DFT results

Compound & Space group & System & Theory & Result & observed \\
\hline
LiBeH3 & P21, No. 4 & - & r2SCAN meta-GGA & heat of formation -0.25 eV per atom & - \\
CaFeO3 & P-1 & double counting: following, kelvin: 600 & PBEsol+DMFT at 600 K & relative spectral weight of the magnetic ions at the poorer edge of that gap 42 % & - \\
RbCdAs & P63/mmc, No. 194 & - & a fit to the RPA's screening (on r2SCAN's bands) & inverse screening length μ 1.10 Å⁻¹ & - \\
Cr3Ir & Pm-3n, No. 223 & - & DFT (PBE) & V/N 12.7 Å³ per atom & volume 12.85 Å³/atom (diffraction) \\
Ca2BN2F & Pnma & - & r2SCAN meta-GGA & mass per unit volume 2.76 g/cm3; E_coh per atom 5.57 eV per atom & density 2.745 g/cm³ (orthorhombic, from X-ray cell) \\
ordered Sr0.25Ca0.75Se & P3m1, No. 156 & - & DFT (PBE) & V/N 28.7 Å³ per atom & - \\
NbCrNi2Sn2 & P63/mmc, No. 194 & - & r2SCAN meta-GGA & V/N 15.7 Å³ per atom & - \\
Ge2ON2 & Cmc21 & - & r2SCAN meta-GGA & bulk elastic modulus 85 GPa & - \\